Formula	Space group	Method	Remark	Calculated energy band gap [eV]	experiment
ordered Ge$_{5.5}$Si$_{6.5}$AsS$_{26}$	P1	r2SCANh	-	1.11	-
SrPrInS$_{4}$	Pnma	r2SCAN+rVV10	4f levels left out	2.12	-
NaB$_{3}$O$_{5}$	Pna2$_{1}$	HSE	-	8.06	-
rock-salt CaTe	-	r²SCAN	-	1.96	optical gap 4.1 eV
Ca$_{2}$Bi$_{10}$O$_{17}$	P1	r2SCAN+rVV10	-	2.82	-
Ba$_{3}$V$_{6}$O$_{17}$(O$_{2}$)	P1	r²SCAN	-	1.90	-
AgInV2O7	C2	HSE	-	3.40	-
Na5Ca7Co4N12	Pm	r²SCAN	-	0.26	-